Computed values

r2SCAN predicts that ZnSc4As4S [R3m] (-1.5% uniaxial strain along [11-20]) has a computed Eg of 1.42 eV.
optB88-vdW predicts that cubic MgO [Fm-3m, cubic] has a mean atomic volume of 9.7 Å^3/atom. In experiments on it, the volume is 9.28 Å³/atom (77 K, diffraction).
r2SCAN gives orthorhombic Ba3CaO4 [Cmmm, orthorhombic] a mean atomic volume of 19.4 Å^3/atom.
TM gives In2Sn7 [P-31m] (-0.5% biaxial strain in the (0001) plane) a density of states N(E) averaged over approximately EF ± 0.2 eV of 0.452 states/eV per atom.
HSE06 gives orthorhombic RhCo3Ag2 [Amm2, orthorhombic] a formation energy from the elements of 0.06 eV/atom.
TM predicts that CrRh2Pb [I4/mmm] (+1% biaxial strain in the (001) plane) has a magnetic moment of 0.00 μB/atom.
MEAM (force field) predicts that cubic TiCo7 [Fm-3m, cubic] has an arithmetic mean of the Voigt and Reuss shear moduli of 54.57 GPa, a Hill-averaged Young's modulus of 149.5 GPa, a single-crystal elastic constant C11 of 217.0 GPa, a single-crystal elastic constant C12 of 179.1 GPa, a single-crystal elastic constant C44 of 106.9 GPa and a Poisson's ratio (Voigt–Reuss–Hill average) of 0.370.
HSE06+D3(BJ) gives monoclinic SnTi2Se6 [C2/m, monoclinic] a computed Eg of 0.54 eV.
SCAN+rVV10 predicts that rhombohedral Ti7W6 [R-3m, rhombohedral] (remark: doubtful: it includes the strain energy of another functional's geometry) has a formation energy from the elements of 0.03 eV/atom.
PBEsol predicts that monoclinic Sr2Ba2Mg2P2BiSb [Cm, monoclinic] has an average distance from the Ba site to its first coordination shell of 3.113 Å.
AM05 predicts that Cu2CoSn [F-43m] (remark: doubtful: it includes the strain energy of another functional's geometry) has a formation energy from the elements of 0.08 eV/atom.
PET-OMat-S (machine-learned potential) gives tetragonal NdBiTe [P4/nmm, tetragonal] a minimum optical phonon frequency ω_min at the Γ point (imaginary modes negative) of 42.58 cm⁻¹.
PBEsol predicts that antifluorite Mg2C (-1% uniaxial strain along [111]) has a computed Eg of 0.65 eV.
r2SCAN gives orthorhombic HgBr2 [Cmc2_1, orthorhombic] a computed direct band gap of 2.753 eV. Experimentally, it has a band gap of 3.6 eV.
PBEsol predicts that RbBaTeF [P4/nmm] has a computed Eg of 1.74 eV.
LDA+SOC predicts that SnTe3 [P4/nmm] has a mean atomic volume of 30.6 Å^3/atom.
HSEsol predicts that Ru3Te2 [R32] has a computed Eg of 0.00 eV.
HSE06 predicts that hexagonal Zr4LiC2Bi [P-6m2, hexagonal] has a density of states N(E) averaged over approximately EF ± 0.2 eV of 0.387 states/eV per atom.
BEEF-vdW predicts that tetragonal Co5PtCu [I4mm, tetragonal] (+2.25% shear strain between [110] and [001]) has a density of states N(E) averaged over approximately EF ± 0.2 eV of 1.006 states/eV per atom, a spin polarisation of the electronic states near the Fermi level of -68.34 % and a largest atomic spin magnetic moment of 1.705 μ_B.
r2SCAN predicts that Ga3AlN2As2 [Pm] (-2% biaxial strain in the (001) plane) has a longest As bond length in the first coordination shell of 2.450 Å and a strain along the (001) plane normal of 1.182 %.
PBEsol gives MgPd5Cd2 [I4/mmm] a mean atomic volume of 15.7 Å^3/atom.
OFR2 predicts that hexagonal TiCu7 [P-6m2, hexagonal] has a density of states N(E) averaged over approximately EF ± 0.2 eV of 0.543 states/eV per atom.
r2SCAN gives triclinic Mg2ZnCdO4 [P-1, triclinic] a median energy of optical transitions of 9.233 eV and a relative energy vs. C2/m ordering of 3.979 meV per atom.
r2SCAN+D3(BJ) predicts that C14H8N2 [P21] (at 1.5 GPa) (remark: doubtful: this method may have relaxed the cell to another structure than the given one) has a unit-cell parameter c of 11.05 Å and a crystallographic density Dx of 1.528 g cm⁻³. Experiment gives C14H8N2 (P21) a = 3.78, b = 11.368, c = 12.089 Å (single crystal, 173 K, single-crystal diffraction, on the paper's own axes).